DFT results

Calculations on GaP (gallium monophosphide) in R-3m with r²SCAN yield an atomic volume of 20.6 Å³/atom. In experiments on GaP (F-43m), the volume is 20.24 Å³/atom (diffraction).
Calculations on SnInAg in P3m1 with LDA yield an atomic volume of 22.0 Å³/atom.
Calculations on ZrHf$_{2}$Y in Pmm2 with revPBE yield an atomic volume of 25.1 Å³/atom.
Calculations on NiCo$_{2}$Si$_{6}$ in P-3m1 with SevenNet-0 (machine-learned potential) yield an atomic volume of 13.0 Å³/atom.
Calculations on Bi$_{5}$Al$_{3}$In$_{2}$ in R3m with PW91 yield an atomic volume of 36.2 Å³/atom.
With GGA-PBE, we obtain for ZnNiMg$_{4}$Ge$_{2}$ in P-3m1 an atomic volume of 19.0 Å³/atom.
Calculations on HfGeTi$_{2}$O$_{8}$ in P422 with GGA-PBEsol yield an atomic volume of 9.8 Å³/atom.
With MACE-MPA-0 (machine-learned potential), we obtain for CuInO in Aem2 (-1.5% uniaxial strain along [100]) an atomic volume of 17.4 Å³/atom.
With LDA, we obtain for SnPBr in P3m1 an atomic volume of 25.0 Å³/atom.
Calculations on NbSnTiS$_{6}$ in P3m1 (+2% uniaxial strain along [11-20]) with PBE+D3(BJ) yield an atomic volume of 19.9 Å³/atom.
Calculations on CuCdB$_{4}$H$_{16}$ in Cmm2 with PET-OMat-S (machine-learned potential) yield an atomic volume of 8.9 Å³/atom.
With PBEsol+U, we obtain for CO$_{2}$ (carbon dioxide) in P4$_{2}$/mnm (at 4.5 GPa) an atomic volume of 8.1 Å³/atom. Measurements on CO2 (Pa-3) at ambient pressure find a volume of 14.82 Å³/atom (150 K, diffraction).
With MACE-MPA-0 (machine-learned potential), we obtain for VZr$_{5}$N$_{6}$ in C2/m an atomic volume of 11.8 Å³/atom.
With PET-OMat-S (machine-learned potential), we obtain for Au$_{2}$SiS$_{3}$ in Cc an atomic volume of 27.5 Å³/atom.
With GGA-PBEsol, we obtain for CdSnSiGeO7 in P1 (+1.2% uniaxial strain along [010]) an atomic volume of 12.6 Å³/atom.
Calculations on SnHf$_{2}$Pb$_{3}$O$_{9}$ in P4/mmm with r²SCAN yield an atomic volume of 13.8 Å³/atom.
With GGA-PBE, we obtain for NaCl-type indium(II) telluride (-3% uniaxial strain along [001]) an atomic volume of 30.6 Å³/atom. When unstrained InTe (Fm-3m) is measured, the volume is 29.22 Å³/atom (diffraction).
Calculations on Sc$_{2}$LuN$_{3}$ in Immm (+1.6% uniaxial strain along [001]) with MACE-MPA-0 (machine-learned potential) yield an atomic volume of 12.3 Å³/atom.
Calculations on HfSn$_{2}$GeN$_{4}$ in Cm (+1.5% uniaxial strain along [100]) with PET-OMat-S (machine-learned potential) yield an atomic volume of 16.0 Å³/atom.
Calculations on Ba6Y2Cr4O15 in C2 with PBE+U yield an atomic volume of 16.2 Å³/atom.
Calculations on Fe2CoCu in Pmmm with PET-OMat-S (machine-learned potential) yield an atomic volume of 11.4 Å³/atom.
Calculations on Ta$_{2}$Se$_{5}$ in I4/mmm with MACE-MPA-0 (machine-learned potential) yield an atomic volume of 40.2 Å³/atom.
With r²SCAN+D3(BJ), we obtain for Al$_{4}$Se$_{3}$S in P3m1 an atomic volume of 24.1 Å³/atom.
Calculations on GeScInTe$_{4}$ in F222 with GGA-PBE yield an atomic volume of 30.6 Å³/atom.
Calculations on Zn$_{3}$Cd$_{3}$Mg$_{2}$O$_{8}$ in P3m1 with MACE-MPA-0 (machine-learned potential) yield an atomic volume of 14.0 Å³/atom.
Calculations on CuLiAgS$_{2}$ in I-4m2 (at 4 GPa) with PET-OMat-S (machine-learned potential) yield an atomic volume of 15.5 Å³/atom.
Calculations on Sc$_{2}$MgGeO$_{6}$ in P2$_{1}$/c (at 10 GPa) with r²SCAN yield an atomic volume of 9.5 Å³/atom.
With GGA-PBEsol, we obtain for NbTeF2 in P4/mmm an atomic volume of 22.0 Å³/atom.
With GFN1-xTB (tight binding), we obtain for Ga7AlP8 in P-4m2 (-1.2% biaxial strain in the (001) plane) an atomic volume of 22.1 Å³/atom.
With PET-OMAD-S (machine-learned potential), we obtain for TlScS$_{2}$ in P6$_{3}$/mmc (-2% biaxial strain in the (10-10) plane) an atomic volume of 21.6 Å³/atom.
With MACE-MPA-0 (machine-learned potential), we obtain for Mg2Zn3O5 in Imm2 (+2% uniaxial strain along [100]) an atomic volume of 12.4 Å³/atom.
Calculations on BaAl2ZrO6 in R32 with rigid-ion Morse (force field) yield an atomic volume of 10.9 Å³/atom.